HfSi2C3 (Imm2), (100) surface, 8.0 Å film by HISS => ionization energy 4.95 eV
orthorhombic PdSn₅ (Fmmm), Au_{Pd}, 1 of 4 replaced by r²SCAN+rVV10 => density of states within about 0.4 eV of the Fermi level 0.422 states/eV per atom
monoclinic Ni₄Au₃In₂ (C2/m) by r²SCAN => bulk modulus 159 GPa
hexagonal ScPd₂Sn (101̄0) (P6₃/mmc), slab thickness = 11.6 Å by r²SCAN+SOC => theoretical band gap 0.00 eV; vs measured: bulk ScPd2Sn (Fm-3m): band gap 0 eV (a metal, no gap)
tetragonal SrCa₂Au₃ (101) (P4/mmm), slab thickness = 13.8 Å by r²SCAN+SOC => density of states within about 0.2 eV of the Fermi level 0.601 states/eV per atom
hexagonal Mg₃PdGa₂Al₃ (P6̄2m) by GGA-PBEsol => energy of formation -0.32 eV/atom
β-triberyllium dinitride (101̄0), slab thickness = 4.9 Å by r²SCAN => electron affinity 1.92 eV
hexagonal YTlSeTe (P6̄m2) by r²SCAN => theoretical widest gap near the Fermi level 1.250 eV, theoretical gap between filled and empty levels 1.250 eV
trigonal B₃P₂As (P3m1) by GW (G₀W₀@HSE06) => theoretical widest gap near the Fermi level 1.848 eV, theoretical gap between filled and empty levels 1.848 eV
tetragonal Ca₃Mg₄ (001) (I4/mmm), slab thickness = 14.7 Å by r²SCAN (remark: doubtful) => work function 2.86 eV
trigonal BaFeS₂O₈ (P3̄), neutral Va_{O} (3-fold site), 36-atom supercell by r²SCAN => net spin moment of the cell 12 μB, largest spin moment on one atom 3.531 μB
KGaSe2 (C2/c), (001) surface, 16.1 Å film by HSE => surface energy 0.30 J/m2
cubic Zr₃InC (Pm3̄m), neutral Bᵢ, relative to the pure elements, supercell of 40 atoms by GGA-PBEsol => defect formation energy 0.35 eV
SbSe₂, Bi_{Se} (3-fold site) in a sheet, 1 of 48 replaced by r²SCAN (remark: doubtful) => electron affinity 4.83 eV
orthorhombic W₃CoB₃ (Cmcm), Nb_{W} (15-fold site), 1 of 18 replaced by r²SCAN+SOC => substitution energy -0.80 eV
NiHgF6 (R-3), neutral Li interstitial, 32-atom cell by HSE => theoretical widest gap near the Fermi level 1.891 eV, theoretical gap between filled and empty levels 0.125 eV, net spin moment of the cell 1 μB, largest spin moment on one atom 0.421 μB